Task: estimate the DFT (PBE) result for Ta7TiC8 (Pmmm).
Answer: lattice constant a 3.155 Å, b 4.471 Å, c 12.61 Å, density 13.17 g/cc, mean nearest-neighbour (NN) spacing 2.225 Å and min. C–1NN distance 2.209 Å

Task: estimate the DFT (PBEsol) result for BaCoFeAs2 (I-4m2, #119) (-1% biaxial strain in the (001) plane).
Answer: lattice constant a 3.825 Å, c 12.84 Å, density 7.103 g/cc, mean nearest-neighbour (NN) spacing 2.502 Å, min. Ba–1NN distance 3.330 Å and distance from barium to the furthest atom in its first coordination sphere 3.825 Å

Task: estimate the DFT (PBE) result for Ta3NbC4 (Pmm2) (+1.5% uniaxial strain along [001]).
Answer: lattice constant a 3.041 Å, b 5.746 Å, c 5.373 Å, density 12.10 g/cc, mean nearest-neighbour (NN) spacing 2.278 Å and min. Nb–1NN distance 2.283 Å

Task: estimate the DFT (PBEsol) result for RuPtO4 (Cmmm, #65) (+1% uniaxial strain along [010]).
Answer: lattice constant a 6.364 Å, b 6.429 Å, c 3.122 Å, density 9.362 g/cc, mean nearest-neighbour (NN) spacing 1.957 Å and min. Pt–1NN distance 2.001 Å

Task: estimate the DFT (PBE) result for AuCuNiSn (Pmn21, #31) (-0.5% uniaxial strain along [001]).
Answer: lattice constant a 4.445 Å, b 4.760 Å, c 5.876 Å, density 11.70 g/cc, mean nearest-neighbour (NN) spacing 2.700 Å and min. Au–1NN distance 2.710 Å

Task: estimate the PBE+D3(BJ) result for V2TaMoS8 (P-6m2, #187) (+2.25% biaxial strain in the (0001) plane).
Answer: lattice constant a 3.262 Å, c 23.43 Å, density 4.888 g/cc, mean nearest-neighbour (NN) spacing 2.412 Å, min. S–1NN distance 2.380 Å and distance from sulfur to the furthest atom in its first coordination sphere 2.459 Å

Task: estimate the DFT (PBE) result for RuPdSi4 (R-3m, #166) (-0.5% biaxial strain in the (0001) plane).
Answer: lattice constant a 3.874 Å, c 43.23 Å, density 5.672 g/cc, mean nearest-neighbour (NN) spacing 2.453 Å, min. Si–1NN distance 2.403 Å and distance from silicon to the furthest atom in its first coordination sphere 2.672 Å

Task: estimate the rev-vdW-DF2 result for ordered W0.5Mo0.5Te2 (P-6m2, #187) (+1.5% biaxial strain in the (0001) plane).
Answer: lattice constant a 3.588 Å, c 13.98 Å, density 8.419 g/cc, mean nearest-neighbour (NN) spacing 2.744 Å, min. Te–1NN distance 2.742 Å and distance from tellurium to the furthest atom in its first coordination sphere 2.746 Å

Task: estimate the DFT (PBEsol) result for a freestanding sheet of ordered Ta0.5Nb0.5S2.
Answer: lattice constant a 3.297 Å, b 5.725 Å, mean nearest-neighbour (NN) spacing 2.456 Å and vertical height h between the lowest and highest atoms 3.140 Å

Task: estimate the DFT (PBEsol) result for Cu (Fm-3m, #225) (at 5 GPa).
Answer: lattice constant a 3.533 Å, density 9.572 g/cc, mean nearest-neighbour (NN) spacing 2.498 Å, min. Cu–1NN distance 2.498 Å, distance from copper to the furthest atom in its first coordination sphere 2.498 Å and volumetric change -2.767 %
Experiment gives Cu (fc cubic, Fm-3m) at ambient pressure a density of 8.96 g/cm³ (293 K). Experiment gives Cu (fcc, Fm-3m) at ambient pressure a = 3.62 Å.

Task: estimate the DFT (PBE) result for NiAgAl2 (R3m, #160) (-1.5% biaxial strain in the (0001) plane).
Answer: lattice constant a 2.810 Å, c 25.92 Å, density 6.196 g/cc, mean nearest-neighbour (NN) spacing 2.602 Å, min. Ni–1NN distance 2.425 Å and distance from nickel to the furthest atom in its first coordination sphere 2.425 Å

Task: estimate the DFT (PBEsol) result for Zn2AsI (P-6m2, #187) (at 0.5 GPa).
Answer: lattice constant a 3.871 Å, c 6.639 Å, density 6.411 g/cc, mean nearest-neighbour (NN) spacing 2.686 Å, min. I–1NN distance 3.022 Å and distance from iodine to the furthest atom in its first coordination sphere 3.022 Å

Task: estimate the DFT (PBEsol) result for Mg3CdN2I2 (Cmm2, #35) (+1.6% uniaxial strain along [010]).
Answer: lattice constant a 7.454 Å, b 7.738 Å, c 6.158 Å, density 4.368 g/cc, mean nearest-neighbour (NN) spacing 2.273 Å and min. Mg–1NN distance 2.052 Å

Task: estimate the DFT (PBEsol) result for InGaPAs (P3m1, #156).
Answer: lattice constant a 4.064 Å, c 20.15 Å, density 5.020 g/cc, mean nearest-neighbour (NN) spacing 2.454 Å, min. In–1NN distance 2.515 Å and distance from indium to the furthest atom in its first coordination sphere 2.635 Å

Task: estimate the DFT (PBEsol) result for WCrO4 (P-421m) (-1.5% biaxial strain in the (110) plane).
Answer: lattice constant a 4.664 Å, c 5.454 Å, density 8.394 g/cc, mean nearest-neighbour (NN) spacing 1.900 Å, min. O–1NN distance 1.838 Å and distance from oxygen to the furthest atom in its first coordination sphere 2.031 Å

Task: estimate the DFT (PBEsol) result for ordered Hf0.75Zr0.25O2 (Amm2, #38) (+0.8% uniaxial strain along [100]).
Answer: lattice constant a 3.601 Å, b 7.109 Å, c 10.29 Å, density 9.517 g/cc, mean nearest-neighbour (NN) spacing 2.073 Å and min. Zr–1NN distance 2.067 Å